Simulation summary

CsKAu2 (space group P4/mmm); PET-OMAD-S+D3(BJ) (machine-learned potential); volume per atom: 29.6 Å³ per atom
monoclinic Pb4CdSeSTe3 (space group Cm); DFT (r2SCAN); volume per atom: 30.8 Å³ per atom
Pd-Au-Al compound Pd$_7$AuAl$_8$ (space group Cm, no. 8); BEEF-vdW; volume per atom: 16.1 Å³ per atom
Ni-Cu-Al compound Ni$_3$Cu$_2$Al (space group C2/m, no. 12); DFT (PBEsol); volume per atom: 11.0 Å³ per atom
CaBiS2Br (space group C2/m); MACE-MPA-0 (machine-learned potential); volume per atom: 28.2 Å³ per atom
La-Pt-Ni compound La$_3$Pt$_3$Ni (space group Imm2, no. 44); DFT (PBEsol); volume per atom: 22.7 Å³ per atom
Ti-V-Rh compound Ti$_6$VRh$_5$ (space group Cmmm, no. 65); DFT (r2SCAN); volume per atom: 14.6 Å³ per atom
C49 hafnium digermanide; PET-OMat-S (machine-learned potential); volume per atom: 18.1 Å³ per atom; vs lab value: volume 18.03 Å³/atom (diffraction)